Computed values

LAK run on rhombohedral NiO2 in R-3m, ultrathin sheet, 2 layers finished: electron affinity (EA) = 7.02 eV
MS1 run on cubic Ti3Si in Pm-3n (remark: doubtful: it includes the strain energy of another functional's geometry) finished: E_f = -0.38 eV atom⁻¹
HSE12s run on trigonal Ni2H(10-10) in P-3m1, 10.9 Å film finished: net magnetization = 0.60 μ_B/atom
DFT (PBEsol) run on hexagonal ZrO in P-62m, (10-11) surface, 7.8 Å film finished: calculated band-gap energy = 0.00 eV
HSE06 hybrid DFT run on spinel Mg2VO4, Cu_Mg defect, 1 in 8 (remark: doubtful) finished: cell spin magnetic moment = 3 μB, highest spin moment of any atom = 0.948 μB
DFT (PBEsol) run on full-Heusler Co2FeAl, Cu_Al defect, 1 in 8 finished: unit cell dimension a = 5.613 Å, mean dopant–neighbour distance over the 8 closest atoms = 2.444 Å, atomic volume change ΔΩ/Ω0 = -0.738 %
GAM run on hexagonal CaPd12 in P6/mmm finished: density of states N(E) averaged over approximately EF ± 0.4 eV = 1.471 states/eV per atom
DFT (PBEsol) run on Al2Si2O7, (010) surface slab, about 12 Å thick (on the ordered crystal's own axes), with In for the outermost Al finished: electron affinity (EA) = 3.38 eV
HSE06 hybrid DFT run on InAlPSb in R3m, Ge substituting for In (next to 4 Sb), 1 in 8 (remark: doubtful: it includes the strain energy of another functional's geometry) finished: substitutional energy = 0.92 eV
MEAM (force field) run on TiCo3 in P63/mmc, (0001) surface, 14.4 Å film finished: surface energy per unit area = 2.43 J m⁻²
DFT (PBEsol) run on rhombohedral Au7In6Sn2 in R3, Sb_Sn defect (10-fold site), 1 in 4 (remark: doubtful) finished: substitutional energy = 0.04 eV
HSE06 hybrid DFT run on ZrInSb2 in Amm2, Y substituting for Zr, 1 in 6 (remark: doubtful: it includes the strain energy of another functional's geometry) finished: substitutional energy = -0.78 eV
r2SCAN meta-GGA run on rhombohedral ScZr4Se8 in R-3m, neutral V_Se defect (3-fold site), 26-atom cell finished: density of states N(E) averaged over approximately EF ± 0.4 eV = 0.515 states/eV per atom
r2SCAN meta-GGA run on MgPtPd4 in Cmmm finished: density of states N(E) averaged over approximately EF ± 0.2 eV = 0.956 states/eV per atom
r2SCAN meta-GGA run on monoclinic NiCu5(100) in C2/m, 11.3 Å film finished: surface energy per unit area = 1.83 J m⁻²
HSE06 hybrid DFT run on monoclinic Ti4TaNb3C8 in C2/m, neutral V_Ti defect (site 1 of 2), 48-atom cell finished: density of states N(E) averaged over approximately EF ± 0.4 eV = 0.212 states/eV per atom
r2SCAN meta-GGA run on orthorhombic InGaAl2P4 in P222_1, neutral P_In defect, 32-atom cell finished: average outward displacement of the defect's nearest neighbors = -0.110 Å, largest displacement magnitude among host-lattice atoms = 0.132 Å
r2SCAN meta-GGA run on tetragonal BaRuRhP2 in I-4m2 finished: density of states N(E) averaged over approximately EF ± 0.4 eV = 0.359 states/eV per atom
r2SCAN meta-GGA run on rhombohedral ScInTe2 in R3m, neutral V_Te defect (site 1 of 2), 28-atom cell finished: average outward displacement of the defect's nearest neighbors = 0.167 Å, largest displacement magnitude among host-lattice atoms = 0.904 Å
DFT-LDA run on NaFeGe2O6 in C2/c (remark: not the ground state) finished: net magnetization = 0.50 μ_B/atom
HSE06 hybrid DFT run on cubic MnFe2Ge in F-43m finished: net magnetization = 2.19 μ_B/atom [expt.: MnFe2Ge (alloy, P63/mmc): saturation moment per atom 1.275 μB (10 K, SQUID magnetometry up to 5 T)]
HSE06+D3(BJ) run on triclinic Hf2Zr2S5Te3 in P1 finished: density of states N(E) averaged over approximately EF ± 0.4 eV = 0.110 states/eV per atom
HSEsol run on tetragonal Mn2Hg5(100) in P4/mbm, 14.6 Å film finished: net magnetization = 1.28 μ_B/atom
SevenNet-0 (machine-learned potential) run on Hf6C3N2O in C2/m, (100) surface, 13.7 Å film finished: surface energy per unit area = 1.58 J m⁻²